TiNbRu2 (space group P4/mmm); r2SCAN meta-GGA; resistivity times mean free path along worst axis 14.2 ×10⁻¹⁶ Ω m²
monoclinic AuNpI5 (space group C2/c, #15); r2SCAN+rVV10; volume 41 Å³/atom
monoclinic Ca2Rh2Si (space group C2/c, #15); r2SCAN meta-GGA; field gradient Vzz (Si) -3.80 ×10²¹ V/m²; field gradient's asymmetry (Si) 0.82
MgZrPtZn (space group F-43m); r2SCAN meta-GGA; states at the Fermi level per eV per atom of its element (Zr 4d) 1.18; states at the Fermi level per eV per atom of its element (Pt 5d) 0.21; states at the Fermi level per eV per atom of its element (Zn 3d) 0.019
MgVRh2 (space group P4/mmm); r2SCAN meta-GGA; bulk modulus 167 GPa
tetragonal PuGe2 (space group I4_1/amd, #141); r2SCAN meta-GGA; states at Fermi level with spin-orbit coupling 0.87 per eV per atom
SrMoF7 (space group P21); r2SCAN+U; gap slope with pressure 2.7 meV/GPa; computed gap slope with log volume -0.16 eV; computed least direct gap slope with log volume -0.04 eV; log moment slope with log volume 0.05; hydrostatic bulk modulus 58.6 GPa
zinc-blende gallium antimonide (space group F-43m, #216); r2SCAN+rVV10; shear modulus 34.9 GPa; Young's modulus 86.7 GPa; Poisson ratio 0.24; density 5.59 g/cm³; hydrostatic bulk modulus 55.9 GPa; universal anisotropy index 0.43 [measured: shear modulus 34.2 GPa (isotropic average of measured elastic constants), Young's modulus 85 GPa (polycrystal, 298 K), Poisson's ratio 0.3 (sphalerite), density 5.614 g/cm³ (zincblende), bulk modulus 56.5 GPa]
monoclinic YScHf2As4 (space group P2/m, #10); r2SCAN meta-GGA; nearest neighbours (Hf–As) 2.70 Å; nearest neighbours (Sc–As) 2.77 Å; nearest neighbours (Y–As) 2.82 Å
tetragonal NbCo2Ir (space group P4/mmm, #123); r2SCAN meta-GGA; colour CIELAB (L*) 85; colour CIELAB (a*) -1; colour CIELAB (b*) 0.00; colour CIELAB (C*) 1
tetragonal HfZr2Ge2 (space group P4/mbm, #127); r2SCAN meta-GGA; states at Fermi level with spin-orbit coupling 0.73 per eV per atom
CdPoAt (space group C2/m); r2SCAN+rVV10; volume 40 Å³/atom